Simulation summary

compound	space group	case	theory	remark	result	lab value
Ag2AlCuSc4	R-3m	neutral Cu-on-Al antisite, 32 atoms per supercell	r²SCAN	-	mean outward shift of the defect site's first shell of neighbours -0.013 Å; largest shift of a host atom 0.086 Å	-
RbReO4	I41/a	(001) surface, 9.7 Å film	GW (G0W0 from r2SCAN)	-	calculated smallest direct gap 8.501 eV	-
LaPt	Cmcm	neutral La-on-Pt antisite, 24-atom cell, La-rich	OFR2	doubtful: it includes the strain energy of another functional's geometry	defect formation energy 1.0 eV	-
SrCaPt2Al6	Amm2	-	PBEsol	-	density of states within about 0.4 eV of the Fermi level 0.455 states/eV per atom; shear modulus (Hill average) 35.20 GPa; Young's modulus (Hill average) 92.43 GPa; highest zone-centre vibration of the computed cell 347.2 cm⁻¹; energy of mixing from SrPtAl3 and CaPtAl3 in the I4mm structure 2.125 meV/atom; Poisson's ratio (Hill average) 0.313	-
Pb2SeTe	C2/m	(010) surface, 17.8 Å film	BEEF-vdW	-	calculated smallest direct gap 0.846 eV	bulk PbSe0.5Te0.5 (alloy, Fm-3m): band gap 0.3 eV (300 K, optical gap)
BaSn2Ge2	I4/mmm	Cs substituting for Ba, 1 in 5	rev-vdW-DF2	doubtful: it includes the strain energy of another functional's geometry	substitution energy 1.0 eV	-
Al2GaLaPd	-	(100) thin film, ~9 Å thick ({100} of the parent tetragonal lattice), outermost Al replaced by Tl	PBEsol	-	work function 4.1 eV	-
CuGa2Rh4Zn	P4/mmm	neutral Zn-on-Rh antisite, 32 atoms per supercell	r2SCAN+D3(BJ)-ATM	-	density of states within about 0.4 eV of the Fermi level 0.462 states/eV per atom	-